Crystal & Symmetry & System & Method & Remark & Highest zone-center phonon [cm⁻¹] & experiment \\
\hline
Ga2Al4PNAs4 & #8 & under +4.5% shear between [001] and [010] & PET-MAD-S 1.6 (machine-learned potential) & without LO-TO splitting & 596 & - \\
Mg3In2O6 & #160 & - & PET-MAD-S 1.6 (machine-learned potential) & without LO-TO splitting & 704 & - \\
Ba2Li2CoO2Se2 & #139 & - & PET-OMat-S (machine-learned potential) & doubtful: it relaxed to a cell whose proportions differ from the given one's by over 8%; without LO-TO splitting & 404 & - \\
HgZnTe2 & #122 & external pressure of 4.5 GPa & MACE-MPA-0 (machine-learned potential) & without LO-TO splitting & 198 & - \\
Ti2SnN & #166 & - & DFT (PBEsol) & without LO-TO splitting & 609 & - \\
KIrS2 & #166 & - & DFT (r2SCAN) & without LO-TO splitting & 347 & - \\
GePb2Te3 & #164 & external pressure of 2 GPa & DFT (PBEsol) & without LO-TO splitting & 148 & - \\
NbMoSe2Te2 & P3m1 & - & rVV10 & without LO-TO splitting & 290 & - \\
Ti2TaW3 & #156 & - & MACE-MPA-0 (machine-learned potential) & without LO-TO splitting & 307 & - \\
VCrNi8 & #83 & +1.2% (001) biaxial strain & DFT (r2SCAN) & without LO-TO splitting & 278 & - \\
Co2Si & Fm-3m & on the lattice of Ir2Si & MACE-MPA-0 (machine-learned potential) & without LO-TO splitting & 246 & - \\
Ge2SSe3 & #6 & - & rVV10 & without LO-TO splitting & 294 & - \\
AgInSn2 & #123 & - & DFT (LDA) & without LO-TO splitting & 115 & - \\
MgLu3O & #221 & - & MACE-MPA-0 (machine-learned potential) & without LO-TO splitting & 280 & - \\
CoIrGe2Si2 & #166 & - & PET-OMat-S (machine-learned potential) & without LO-TO splitting & 304 & - \\
K2CuCl & #63 & using the K2CuBr cell parameters & PET-MAD-S 1.6 (machine-learned potential) & without LO-TO splitting & 223 & - \\
YLuV2Se8 & #82 & - & PET-MAD-S 1.6 (machine-learned potential) & without LO-TO splitting & 344 & - \\
InAsS4 & I-4 & - & DFT (r2SCAN) & without LO-TO splitting & 409 & - \\
rhombohedral bismuth & - & +3% axial strain in the [1-100] direction & DFT (LDA) & doubtful: it relaxed to a cell whose proportions differ from the given one's by over 8%; without LO-TO splitting & 98 & unstrained Bi (rhombohedral (A7), R-3m): highest zone-centre phonon = 98 cm⁻¹ (Raman) \\
Mg2Cd3S5 & #44 & under biaxial strain of +2% in the (100) plane, other dimensions fixed & DFT (PBEsol) & without LO-TO splitting & 328 & - \\
V5Sn & #65 & - & DFT (r2SCAN) & without LO-TO splitting & 336 & - \\
La2TeS & #194 & - & hybrid DFT (HSE06) & without LO-TO splitting & 275 & - \\
Na2TaBiO6 & #146 & +1.6% (0001) biaxial strain & DFT (PBEsol) & without LO-TO splitting & 785 & - \\
Zr2AgAl & #123 & - & hybrid DFT (HSE06) & without LO-TO splitting & 301 & - \\
Ba2NiAgN & #123 & - & DFT (PBEsol) & without LO-TO splitting & 782 & - \\
Sr2AlAu & #38 & - & PET-OMat-S (machine-learned potential) & without LO-TO splitting & 256 & - \\
TaIrRhZn & I-4m2 & - & DFT (PBEsol) & without LO-TO splitting & 204 & - \\
V2Te & #139 & - & PET-OMat-S (machine-learned potential) & without LO-TO splitting & 218 & - \\
Zr3Si4C7 & #160 & - & MACE-MPA-0 (machine-learned potential) & without LO-TO splitting & 765 & - \\
chalcopyrite cadmium tin arsenide & - & +0.8% (110) biaxial strain & DFT (r2SCAN) & without LO-TO splitting & 223 & - \\
AgMn2GaTe4 & #121 & using the AgMn2InTe4 cell parameters & hybrid DFT (HSE06) & without LO-TO splitting & 189 & - \\
AuIn2SbTe2 & #119 & - & rev-vdW-DF2 & without LO-TO splitting & 169 & - \\